Computed values

Compound  Space group  System  Functional  Remark  Result  observed
rock-salt VC  -  -  GGA-PBEsol  -  D(E) averaged from about 0.2 eV below to about 0.2 eV above E_F 0.548 states/eV per atom; mean Fermi velocity ⟨v_F⟩ 4.775 10⁵ m/s; G_H 228.8 GPa; modulus of elasticity (Hill average) 556.6 GPa; C11 705.9 GPa; C12 138.2 GPa  shear modulus = 163 GPa (polycrystal, 298 K), Young's modulus = 430 GPa (polycrystal, ultrasonic)
IrAl3  P-6m2  -  r2SCAN+rVV10  -  D(E) averaged from about 0.2 eV below to about 0.2 eV above E_F 0.396 states/eV per atom; G_H 44.75 GPa; modulus of elasticity (Hill average) 120.7 GPa; relative energy vs. the Pmm2 polymorph 186.3 meV/atom; ν_H 0.348; aggregate compressional wave velocity V_P 5.050 km/s  -
TaRu  R-3m  -  GGA-PBE  -  D(E) averaged from about 0.2 eV below to about 0.2 eV above E_F 1.178 states/eV per atom; mean Fermi velocity ⟨v_F⟩ 4.248 10⁵ m/s  -
MnNi2Zn  Pmmm  +1.5% shear strain between [010] and [100]  WC  -  D(E) averaged from about 0.2 eV below to about 0.2 eV above E_F 0.449 states/eV per atom; mean Fermi velocity ⟨v_F⟩ 4.431 10⁵ m/s; spin polarization near E_F 4.79 %; highest spin moment of any atom 3.331 Bohr magnetons  -
Ge5As3  P4/mmm  P4/mmm order with 58% unlike pairs  r²SCAN  doubtful  D(E) averaged from about 0.2 eV below to about 0.2 eV above E_F 0.487 states/eV per atom  -
L10 NiFe  P4/mmm  biaxial ε_∥ = +1%, (001) plane  GGA-PBE  -  D(E) averaged from about 0.2 eV below to about 0.2 eV above E_F 0.647 states/eV per atom; mean Fermi velocity ⟨v_F⟩ 4.646 10⁵ m/s; spin polarization near E_F -49.77 %; highest spin moment of any atom 2.657 Bohr magnetons; ΔE vs. the undeformed cell 1.722 meV/atom; average in-plane stress (tensile positive) 2.397 GPa  unstrained Fe0.5Ni0.5 (alloy, Fm-3m): ordered moment = 2.6 μB (for Fe, neutron diffraction and magnetometry)
CuSe  P4/nmm  -2.25% axial strain in the [100] direction  PBE+D3(BJ)+SOC  -  D(E) averaged from about 0.2 eV below to about 0.2 eV above E_F 0.666 states/eV per atom; mean Fermi velocity ⟨v_F⟩ 4.668 10⁵ m/s  -
NbNi3  I4/mmm  at 6 GPa  PW91  -  D(E) averaged from about 0.2 eV below to about 0.2 eV above E_F 0.405 states/eV per atom; mean Fermi velocity ⟨v_F⟩ 4.140 10⁵ m/s  -
Fe2CoNi  Pmmm  +0.5% axial strain in the [010] direction  WC  -  D(E) averaged from about 0.2 eV below to about 0.2 eV above E_F 0.948 states/eV per atom; mean Fermi velocity ⟨v_F⟩ 3.118 10⁵ m/s; spin polarization near E_F -59.00 %; highest spin moment of any atom 2.684 Bohr magnetons  -
RbSr3AsSe2  P4/mmm  -  AM05  -  D(E) averaged from about 0.2 eV below to about 0.2 eV above E_F 0.241 states/eV per atom  -
Pt3Li3Sn2  Pmm2  -  GGA-PBEsol  -  D(E) averaged from about 0.2 eV below to about 0.2 eV above E_F 0.275 states/eV per atom  -
L12 ZrAl3  Pm-3m  -  WC  -  D(E) averaged from about 0.2 eV below to about 0.2 eV above E_F 0.441 states/eV per atom; mean Fermi velocity ⟨v_F⟩ 7.490 10⁵ m/s  -
TiVMnFe  P4mm  -  RPBE  doubtful  D(E) averaged from about 0.2 eV below to about 0.2 eV above E_F 0.289 states/eV per atom  -
InAgB2C2  P-3m1  -  vdW-DF-cx  -  D(E) averaged from about 0.2 eV below to about 0.2 eV above E_F 0.176 states/eV per atom  -
AgAu2In  F-43m  -  r²SCAN  -  D(E) averaged from about 0.2 eV below to about 0.2 eV above E_F 0.262 states/eV per atom; mean Fermi velocity ⟨v_F⟩ 13.71 10⁵ m/s  -
GeIn2STe3  -  isolated sheet  DFT-LDA  -  D(E) averaged from about 0.2 eV below to about 0.2 eV above E_F 0.279 states/eV per atom; average in-plane Young's modulus Y_2D 86.11 N/m  -
RuIr  Cmmm  -  LAK  -  D(E) averaged from about 0.2 eV below to about 0.2 eV above E_F 0.842 states/eV per atom; mean Fermi velocity ⟨v_F⟩ 7.421 10⁵ m/s; spin polarization near E_F -7.77 %; highest spin moment of any atom 1.116 Bohr magnetons  -
ordered ZrSSe0.5Te0.5  -  isolated sheet, lattice parameters set to Mo2S2SeTe values  GGA-PBE  -  D(E) averaged from about 0.2 eV below to about 0.2 eV above E_F 0.772 states/eV per atom  -
ZnCu2SnO4  P4mm  at 1.5 GPa  rev-vdW-DF2  doubtful  D(E) averaged from about 0.2 eV below to about 0.2 eV above E_F 0.291 states/eV per atom  -
Mn3Zn2Al  P4/mmm  -  GGA-PBEsol  -  D(E) averaged from about 0.2 eV below to about 0.2 eV above E_F 0.735 states/eV per atom; spin polarization near E_F -49.88 %; highest spin moment of any atom 3.023 Bohr magnetons  -
Ru  Im-3m  -  GGA-PBE  -  D(E) averaged from about 0.2 eV below to about 0.2 eV above E_F 2.041 states/eV per atom; mean Fermi velocity ⟨v_F⟩ 3.598 10⁵ m/s  -
TiMoS4  P2/m  biaxial ε_∥ = +1%, (001) plane  DFT-LDA  -  D(E) averaged from about 0.2 eV below to about 0.2 eV above E_F 0.545 states/eV per atom; ΔE vs. the undeformed cell 2.328 meV/atom; average in-plane stress (tensile positive) 1.949 GPa  -
AcN  P63mc  +1.5% biaxial strain in the (0001) plane, other dimensions held  DFT-LDA  -  D(E) averaged from about 0.2 eV below to about 0.2 eV above E_F 0.073 states/eV per atom  -
Zr2CoNiIn  Cmmm  biaxial ε_∥ = +1.5%, (001) plane  vdW-DF2  -  D(E) averaged from about 0.2 eV below to about 0.2 eV above E_F 0.622 states/eV per atom  -